DFT results

compound & space group & case & measured & theory & formation energy from the elements [eV/atom] \\
\hline
orthorhombic GaNaSe$_2$ & Pna2$_1$ & - & - & GGA-PBE & -0.85 \\
Lu2B3 & R-3m & - & - & r²SCAN & -0.67 \\
RbHg2 & I41/amd & - & - & r²SCAN & -0.26 \\
spinel CdAl2S4 & Fd-3m & - & - & r²SCAN & -1.14 \\
orthorhombic AgRbSiP$_2$ & Fmmm & - & - & r²SCAN & -0.33 \\
KIrSe2 & R-3m & - & - & r²SCAN+rVV10 & -0.76 \\
BaZnSbAs & P4/nmm & - & - & GGA-PBE & -0.70 \\
hexagonal V$_2$MnO$_7$ & P6$_3$/m & - & - & r²SCAN+U & -2.15 \\
tetragonal Fe$_3$Na$_5$O$_8$ & P4$_3$2$_1$2 & - & - & r²SCAN & -1.67 \\
HfMnCo & Imma & - & - & r²SCAN & -0.29 \\
cubic Ti$_2$Gd$_2$O$_7$ & Fd$\bar{3}$m & - & formation enthalpy -3823 kJ/mol (high-temperature oxide melt solution calorimetry) & HSE & -3.44 \\
rhombohedral ReSnCl$_6$ & R3 & - & - & r²SCAN & -0.99 \\
monoclinic WCl$_4$ & C2 & - & WCl4 (C2/m): formation enthalpy -443.08 kJ/mol (298 K) & r²SCAN+U+rVV10 & -0.97 \\
orthorhombic RuLaCa$_7$ & Cmcm & - & - & r²SCAN & -0.07 \\
rhombohedral SnPt$_2$Li$_6$ & R$\bar{3}$m & - & - & r²SCAN & -0.53 \\
tetragonal BaTl$_2$Cl$_4$ & I4/mmm & - & - & GGA-PBEsol & -1.66 \\
BaYMn2O5 & #129 & - & - & r²SCAN+U & -2.84 \\
rhombohedral IrRh$_2$Re$_2$ & R3m & - & - & r²SCAN & -0.14 \\
1T-ZrTe$_2$ & - & - & formation enthalpy -294.1 kJ/mol, or -1.016 eV/atom (powder, 298.15 K, fluorine combustion calorimetry) & GGA-PBE & -0.89 \\
monoclinic Sr$_3$N$_2$Te & P2$_1$/m & - & - & r²SCAN & -1.04 \\
tetragonal VTa$_3$C$_4$ & I4/mmm & - & - & r²SCAN & -0.64 \\
Ag2FeSnS4 & I-42m & - & formation enthalpy -322.1 kJ/mol (298 K, solid-state EMF) & GGA-PBE & -0.26 \\
tetragonal MnCu$_2$Br$_4$ & I$\bar{4}$2m & - & - & r²SCAN+U+rVV10 & -0.68 \\
orthorhombic AlMnY & Imma & - & - & r²SCAN & -0.38 \\
T2 phase W$_5$SiB$_2$ & - & - & - & r²SCAN & -0.27 \\
orthorhombic PdPbO$_2$ & Imma & - & - & GGA-PBE & -0.79 \\
cubic Be$_4$TiSc & F$\bar{4}$3m & - & - & GGA-PBE & -0.09 \\
trigonal Hf$_4$B$_4$Bi$_3$ & P$\bar{3}$m1 & - & - & r²SCAN+rVV10 & -0.59 \\
triclinic AgTl$_2$BSe$_4$ & P$\bar{1}$ & - & - & GGA-PBEsol & -0.17 \\
La2Au2ZnAl & Pmc21 & no spin & - & r²SCAN & -0.75 \\
rhombohedral RuMnH$_2$ & R$\bar{3}$m & - & - & r²SCAN & -0.04 \\
orthorhombic AuCs$_3$Br$_2$ & Immm & - & - & r²SCAN+rVV10 & -1.42 \\